- C15 PrPt2: HSEsol ΔH_f -1.2 eV per atom
- Ba3Ho2P4S16 [#60]: RPBE (remark: 4f levels left out) calculated lowest direct bandgap 2.52 eV
- alpha-Ta: MS2 longitudinal sound velocity 4.18 km s⁻¹, transverse speed of sound 1.99 km s⁻¹, Debye temp. 256 K [experimental value: longitudinal speed of sound = 4159 m/s (293 K), transverse speed of sound = 2.066 km/s (cubic, 0 K), Debye temperature = 230 K (bcc, calorimetric)]
- Ba2V4Te3O18 [#15]: LDA ΔH_f -2.4 eV per atom
- Cs3As [#185], structure from r2SCAN with the rVV10 vdW correction: HSE06 with spin-orbit coupling calculated lowest direct bandgap 0.69 eV
- FeBr2 [#164]: r2SCAN+D3 (remark: D3 may have made this false) ΔH_f -0.7 eV per atom [experimental value: formation enthalpy = -57.15 kcal/mol (298 K)]
- Al2W3O12 [#60]: PBE+U B_0 62 GPa
- hexagonal NbB2: PBE volume per atom 9 Å^3/atom
- minium (Pb3O4): HSE06 ΔH_f -1.0 eV per atom [experimental value: formation enthalpy = -718.6 kJ/mol (298 K, Kubaschewski thermochemical tables)]
- Fe2TiO4 [Imma]: r2SCAN0 length of lattice vector a 5.831 Å, b-axis lattice constant 5.930 Å, c 8.871 Å
- Rb(H2SeO3)(HSeO3) [P212121]: BLYP length of lattice vector a 6.207 Å, b-axis lattice constant 6.785 Å, c 18.646 Å [experimental value: a = 5.919, b = 6.252, c = 17.951 Å (diffraction, on the paper's own axes)]
- BaGa2Ge2O8 [P21/c]: revPBE static dielectric constant ε_0 8 [experimental value: static permittivity = 7 (P21/a, ceramic, at ~13 GHz, 98% dense)]